{"compound": "Mo3W3Ta", "space_group": "Cm", "method": "SevenNet-0 (machine-learned potential)", "VRH shear modulus G [GPa]": 38.80, "Hill Young's modulus E_H [GPa]": 111.0}
{"compound": "ordered InP0.2As0.8", "space_group": "I-4m2", "method": "PET-MAD-S 1.6 (machine-learned potential)", "VRH shear modulus G [GPa]": 24.82, "Hill Young's modulus E_H [GPa]": 65.04, "C11 [GPa]": 96.37, "C12 [GPa]": 28.00, "C13 [GPa]": 46.84, "C33 [GPa]": 78.07}
{"compound": "ordered GaTe0.5Se0.5", "space_group": "R3m", "method": "DFT (LDA)", "VRH shear modulus G [GPa]": 17.72, "Hill Young's modulus E_H [GPa]": 44.48, "C11 [GPa]": 88.94, "C12 [GPa]": 22.26, "C13 [GPa]": 13.56}
{"compound": "RbCSeF3", "space_group": "P21/c", "method": "DFT (PBEsol)", "VRH shear modulus G [GPa]": 3.79, "Hill Young's modulus E_H [GPa]": 9.95, "Poisson's ratio (Voigt–Reuss–Hill average)": 0.312, "isotropic aggregate V_P [km s⁻¹]": 2.164, "transverse wave speed c_T in a polycrystalline solid [km s⁻¹]": 1.132}
{"compound": "Ga2Al2N3Sb", "space_group": "Pm", "method": "PET-OMat-S (machine-learned potential)", "VRH shear modulus G [GPa]": 52.56, "Hill Young's modulus E_H [GPa]": 133.5}
{"compound": "GeC", "space_group": "R-3m", "system": "on the lattice of SiC", "method": "PET-OMat-S (machine-learned potential)", "VRH shear modulus G [GPa]": 171.6, "Hill Young's modulus E_H [GPa]": 411.7, "C11 [GPa]": 515.7, "C12 [GPa]": 166.2, "C13 [GPa]": 12.10, "C33 [GPa]": 646.0}
{"compound": "TaNbBi2", "space_group": "Imm2", "method": "PET-MAD-S 1.6+D3(BJ) (machine-learned potential)", "VRH shear modulus G [GPa]": 67.99, "Hill Young's modulus E_H [GPa]": 172.6, "Poisson's ratio (Voigt–Reuss–Hill average)": 0.269, "isotropic aggregate V_P [km s⁻¹]": 4.108, "transverse wave speed c_T in a polycrystalline solid [km s⁻¹]": 2.308, "Debye temperature derived from elastic moduli [K]": 270.9}
{"compound": "wurtzite beryllium telluride", "space_group": "P63mc", "method": "SevenNet-0 (machine-learned potential)", "VRH shear modulus G [GPa]": 17.08, "Hill Young's modulus E_H [GPa]": 46.48, "C11 [GPa]": 78.51, "C12 [GPa]": 46.83, "C13 [GPa]": 39.69, "C33 [GPa]": 91.55}
{"compound": "InNa2AgO2", "space_group": "I4mm", "method": "MACE-MPA-0+D3(BJ) (machine-learned potential)", "VRH shear modulus G [GPa]": 8.39, "Hill Young's modulus E_H [GPa]": 23.57, "C11 [GPa]": 82.57, "C12 [GPa]": 11.85, "C13 [GPa]": 29.33, "C33 [GPa]": 65.48}
{"compound": "ordered Mg0.25Zn0.75Se", "space_group": "P3m1", "method": "SevenNet-l3i5 (machine-learned potential)", "VRH shear modulus G [GPa]": 18.18, "Hill Young's modulus E_H [GPa]": 48.84, "C11 [GPa]": 76.54, "C12 [GPa]": 41.62, "C13 [GPa]": 33.88, "C33 [GPa]": 97.32}
{"compound": "AlGa2P2Sb", "space_group": "P3m1", "system": "constrained to the Ga2AlAs2Sb lattice", "method": "PET-MAD-S 1.6 (machine-learned potential)", "VRH shear modulus G [GPa]": 37.69, "Hill Young's modulus E_H [GPa]": 89.91, "C11 [GPa]": 101.0, "C12 [GPa]": 23.46, "C13 [GPa]": 18.86, "C33 [GPa]": 115.0}
{"compound": "NaLaPI", "space_group": "P4/mmm", "system": "on the lattice of NaLaAsI", "method": "PBE+D3", "VRH shear modulus G [GPa]": 25.99, "Hill Young's modulus E_H [GPa]": 64.22, "C11 [GPa]": 87.91, "C12 [GPa]": 33.50, "C13 [GPa]": 9.90}
{"compound": "vanadium dioxide", "space_group": "Fm-3m", "method": "PET-OMat-S (machine-learned potential)", "VRH shear modulus G [GPa]": 131.6, "Hill Young's modulus E_H [GPa]": 338.2, "C11 [GPa]": 599.5, "C12 [GPa]": 94.27, "C44 [GPa]": 82.33, "Poisson's ratio (Voigt–Reuss–Hill average)": 0.285}
{"compound": "Zr6CAs5", "space_group": "C2/m", "method": "SevenNet-l3i5 (machine-learned potential)", "VRH shear modulus G [GPa]": 44.36, "Hill Young's modulus E_H [GPa]": 117.1}
{"compound": "Ni5Hg4Ga", "space_group": "P4/m", "method": "PET-OMat-S (machine-learned potential)", "VRH shear modulus G [GPa]": 26.16, "Hill Young's modulus E_H [GPa]": 73.07, "C11 [GPa]": 158.5, "C12 [GPa]": 84.00, "C13 [GPa]": 106.8, "C33 [GPa]": 147.6}
{"compound": "AlGaPSb", "space_group": "R3m", "method": "MACE-MPA-0 (machine-learned potential)", "VRH shear modulus G [GPa]": 28.97, "Hill Young's modulus E_H [GPa]": 74.77, "C11 [GPa]": 101.3, "C12 [GPa]": 40.89, "C13 [GPa]": 32.83, "C33 [GPa]": 119.8}
{"compound": "BiNbK2O6", "space_group": "R3", "method": "MACE-MPA-0 (machine-learned potential)", "VRH shear modulus G [GPa]": 27.21, "Hill Young's modulus E_H [GPa]": 70.64, "C11 [GPa]": 135.9, "C12 [GPa]": 69.56, "C13 [GPa]": 21.52, "C33 [GPa]": 73.48}
{"compound": "ordered InP0.5Sb0.5", "space_group": "P-4m2", "method": "PET-MAD-S 1.6 (machine-learned potential)", "VRH shear modulus G [GPa]": 25.01, "Hill Young's modulus E_H [GPa]": 64.79, "C11 [GPa]": 92.02, "C12 [GPa]": 24.56, "C13 [GPa]": 41.95, "C33 [GPa]": 74.31}
{"compound": "ordered MgS0.5Se0.5", "space_group": "P3m1", "method": "DFT (PBEsol)", "VRH shear modulus G [GPa]": 16.08, "Hill Young's modulus E_H [GPa]": 43.78, "C11 [GPa]": 76.63, "C12 [GPa]": 45.06, "C13 [GPa]": 39.23}
{"compound": "PtIrSi", "space_group": "Pm", "method": "MACE-MPA-0 (machine-learned potential)", "VRH shear modulus G [GPa]": 42.89, "Hill Young's modulus E_H [GPa]": 121.1, "Poisson's ratio (Voigt–Reuss–Hill average)": 0.411, "isotropic aggregate V_P [km s⁻¹]": 4.229, "transverse wave speed c_T in a polycrystalline solid [km s⁻¹]": 1.640, "Debye temperature derived from elastic moduli [K]": 227.4}
{"compound": "MgB2Si2", "space_group": "Pnnm", "method": "MACE-MPA-0 (machine-learned potential)", "VRH shear modulus G [GPa]": 49.52, "Hill Young's modulus E_H [GPa]": 129.9, "Poisson's ratio (Voigt–Reuss–Hill average)": 0.312, "isotropic aggregate V_P [km s⁻¹]": 8.441, "transverse wave speed c_T in a polycrystalline solid [km s⁻¹]": 4.414, "Debye temperature derived from elastic moduli [K]": 619.9}
{"compound": "Ga5InP6", "space_group": "Cm", "method": "GFN1-xTB (tight binding)", "VRH shear modulus G [GPa]": 37.85, "Hill Young's modulus E_H [GPa]": 96.40}
{"compound": "In2CuGeO6", "space_group": "P-6m2", "method": "MACE-MPA-0 (machine-learned potential)", "VRH shear modulus G [GPa]": 36.62, "Hill Young's modulus E_H [GPa]": 101.5, "C11 [GPa]": 189.1, "C12 [GPa]": 149.4, "C13 [GPa]": 123.6, "C33 [GPa]": 168.3}
{"compound": "cubic hafnium oxide", "space_group": "Fm-3m", "method": "MACE-MPA-0 (machine-learned potential)", "VRH shear modulus G [GPa]": 111.1, "Hill Young's modulus E_H [GPa]": 289.9, "energy relative to the P42/nmc phase [meV per atom]": 26.18, "Poisson's ratio (Voigt–Reuss–Hill average)": 0.305, "isotropic aggregate V_P [km s⁻¹]": 6.081, "transverse wave speed c_T in a polycrystalline solid [km s⁻¹]": 3.220, "measured": "HfO2 (P21/c): shear modulus 109.2 GPa (powder, sonic resonance at room temperature); HfO2 (monoclinic, P21/c): Young's modulus 240 GPa (298 K); HfO2 (phase not stated): Poisson's ratio 0.2"}